Calculated properties

Within PET-MAD-S 1.6 (machine-learned potential), TiAsTe (space group C2/m) is found to have a volume of 20.6 Å3/atom. When TiAsTe (Immm) is measured, the volume is 20.00 Å³/atom (153 K, diffraction).

GaAlZnSe$_2$STe (space group P1) was studied in HISS, where its volume equals 24.9 Å3/atom.

Within DFT-r2SCAN, AlBPSb (space group P3m1) ((0001) biaxial strain, ε = -1%) is found to have a volume of 19.2 Å3/atom.

Within PET-OMat-S (machine-learned potential), intermetallic V$_6$Mo$_3$MnCr$_2$ (space group Cmmm) (uniaxial [010] strain of -1.2%) is found to have a volume of 13.3 Å3/atom.

Within DFT-PBEsol, hafnium zirconium nitride (Hf$_2$ZrN) (space group Immm) is found to have a volume of 17.2 Å3/atom.

chalcopyrite AlCuSe$_2$ (space group I-42d) was studied in DFT-r2SCAN, where its volume equals 21.6 Å3/atom. In the lab, AlCuSe2 (I-42d) shows a volume of 21.54 Å³/atom (diffraction).

Within DFT (LDA), lutetium oxide (Lu$_4$O) (space group Pm-3m) is found to have a volume of 20.1 Å3/atom.

Within optPBE-vdW, intermetallic Fe$_2$Co (space group P-3m1) is found to have a volume of 11.6 Å3/atom.

GeSiO$_4$ (space group Cmmm) ((001) biaxial strain, ε = -2%) was studied in DFT-r2SCAN, where its volume equals 8.3 Å3/atom.

Within rVV10, lead iodide (PbI$_2$) (space group Cmc2$_1$) is found to have a volume of 42.8 Å3/atom. In experiments on PbI2 (R-3m), the volume is 41.84 Å³/atom (diffraction).

Within PET-OMAD-S (machine-learned potential), β-Y$_2$Si$_2$O$_7$ (space group C2/m) is found to have a volume of 13.0 Å3/atom. Experimentally, it has a volume of 12.92 Å³/atom (280 K, diffraction).

Within DFT-r2SCAN, CaSr$_2$B$_2$O$_6$ (space group C2/m) is found to have a volume of 12.5 Å3/atom.

Within optPBE-vdW, HgB$_2$C$_8$N$_8$ (space group P-3m1) is found to have a volume of 16.9 Å3/atom.

cesium niobium fluoride (CsNbF$_6$) (space group R-3m) was studied in DFT-HSE06, where its volume equals 20.4 Å3/atom. Measurements on CsNbF6 (R-3) find a volume of 18.22 Å³/atom (diffraction).

Within DFT-HSE06, platinum cobalt silicide (PtCoSi) (space group P4/nmm) is found to have a volume of 12.4 Å3/atom.

Sc$_2$Se$_2$Te (space group Immm) was studied in DFT-HSE06, where its volume equals 27.0 Å3/atom.

Within SevenNet-0 (machine-learned potential), V6Pd2CuAu (space group Amm2) (-2% uniaxial strain along [001]) is found to have a volume of 13.8 Å3/atom.

intermetallic Ti$_4$RuPd (space group P4/mmm) ((001) biaxial strain, ε = -3%) was studied in DFT-r2SCAN, where its volume equals 15.2 Å3/atom.

intermetallic NbPtGa (space group F-43m) was studied in vdW-DF-C09, where its volume equals 18.1 Å3/atom.

RhMo$_2$S$_2$Se$_4$ (space group P3m1) was studied in rVV10, where its volume equals 21.1 Å3/atom.

LiAlI4 (space group I-4) (-0.5% biaxial strain in the (100) plane) was studied in WC, where its volume equals 39.7 Å3/atom.

Within DFT-PBEsol, Ca2Cu3 (space group P-3m1) is found to have a volume of 22.9 Å3/atom.

barium strontium sulfide (BaSr$_2$S$_3$) (space group Immm) was studied in PET-OMAD-S (machine-learned potential), where its volume equals 29.8 Å3/atom.

SnGe$_5$S$_2$Te$_4$ (space group Cm) (uniaxial [100] strain of +2%) was studied in PET-MAD-S 1.6 (machine-learned potential), where its volume equals 27.4 Å3/atom.